crystal  space group  system  method  result  experiment
trirutile lithium hexafluorotitanate  -  -  DFT (r2SCAN)  length of lattice vector a 4.623 Å; c-axis length 8.876 Å; density ρ 3.077 g/cm3; nearest-neighbor distance averaged over all atoms 1.901 Å; separation of the closest pair of atoms 1.872 Å  a = 4.63 Å (trirutile)
MgSiO3  C2/m  -  DFT (PBE)  length of lattice vector a 12.81 Å; lattice parameter b 2.919 Å; c-axis length 5.635 Å; density ρ 3.212 g/cm3; nearest-neighbor distance averaged over all atoms 1.711 Å; conventional-cell β 99.96 degrees  MgSiO3 (enstatite, Pbca): density 3190 kg/m³
15R-SiC  R3m  -  DFT (PBEsol)  length of lattice vector a 3.078 Å; c-axis length 37.77 Å  a = 3.073 Å (15R)
willemite-II silicon nitride  -  Ge dopant on a Si site, 1 in 12  DFT (r2SCAN)  length of lattice vector a 6.472 Å; mean dopant-site bond length (CN = 4) 1.841 Å; change in average atomic volume 1.426 %  -
Mg4Zn3O7  Cm  -  DFT (PBEsol)  length of lattice vector a 13.04 Å; lattice parameter b 3.001 Å; c-axis length 7.338 Å  -
CoAs  Pnma  -  DFT (PBE)  length of lattice vector a 5.264 Å; lattice parameter b 3.495 Å; c-axis length 5.860 Å; density ρ 8.248 g/cm3; nearest-neighbor distance averaged over all atoms 2.312 Å; separation of the closest pair of atoms 2.312 Å  a = 5.28 Å (orthorhombic MnP-type, 300 K, Pnma setting, powder XRD, on the paper's own axes), density 8.22 g/cm³ (orthorhombic, 298 K)
Si5GeN8  #6  C dopant on a N site (site 1 of 8), 1 in 16  DFT (PBE)  length of lattice vector a 7.770 Å; lattice parameter b 2.949 Å; c-axis length 7.804 Å; mean dopant-site bond length (CN = 3) 1.845 Å; change in average atomic volume 1.341 %  -
platinum cobalt oxide PtCoO2  #166  Cu dopant on a Co site, 14.3% Cu  DFT (PBEsol)  length of lattice vector a 2.816 Å; c-axis length 17.81 Å; mean dopant-site bond length (CN = 6) 1.966 Å; change in average atomic volume 1.009 %  -
barium hafnium lead oxide Ba2HfPbO6  #123  -  DFT (PBEsol)  length of lattice vector a 4.219 Å; c-axis length 8.415 Å; density ρ 8.385 g/cm3; nearest-neighbor distance averaged over all atoms 2.262 Å; Hf–neighbour distance averaged over the 6 closest atoms 2.089 Å  -
PtSTe  #164  -  r²SCAN+D3(BJ)  length of lattice vector a 3.816 Å; c-axis length 9.915 Å; density ρ 9.420 g/cm3; nearest-neighbor distance averaged over all atoms 2.557 Å; S–neighbour distance averaged over the 3 closest atoms 2.465 Å  -
KO3Cl phase II  R3m  Sr substituting for K, 1 in 7  DFT (PBEsol)  length of lattice vector a 5.663 Å; c-axis length 8.467 Å; mean dopant-site bond length (CN = 9) 2.697 Å; change in average atomic volume -3.269 %  -
eta-AuSn4  #68  -  DFT (PBE)  length of lattice vector a 6.613 Å; lattice parameter b 11.98 Å; c-axis length 6.663 Å; density ρ 8.451 g/cm3; nearest-neighbor distance averaged over all atoms 2.915 Å; separation of the closest pair of atoms 2.915 Å  a = 6.547, b = 11.757, c = 6.496 Å (X-ray diffraction, on the paper's own axes); AuSn4 (η, PtSn4 type, Aea2): density 9.2 g/cm³
scandium indium nitride Sc4InN5  #166  -  DFT (LDA)  length of lattice vector a 3.173 Å; c-axis length 38.51 Å; density ρ 5.411 g/cm3; nearest-neighbor distance averaged over all atoms 2.226 Å; In–neighbour distance averaged over the 6 closest atoms 2.283 Å  -
H2CoO2  #12  -  rVV10  length of lattice vector a 5.669 Å; lattice parameter b 3.153 Å; c-axis length 4.578 Å  -
RuNi2Al3  Cmmm  -  DFT (r2SCAN)  length of lattice vector a 4.039 Å; lattice parameter b 12.15 Å; c-axis length 3.003 Å; density ρ 6.748 g/cm3; nearest-neighbor distance averaged over all atoms 2.484 Å; separation of the closest pair of atoms 2.467 Å  -
intermetallic CuZn  -  (110) thin film, about 8 Å thick  DFT (PBE)  length of lattice vector a 2.968 Å; lattice parameter b 4.198 Å; nearest-neighbor distance averaged over all atoms 2.568 Å; separation of the outermost nuclei along the surface normal 6.626 Å  -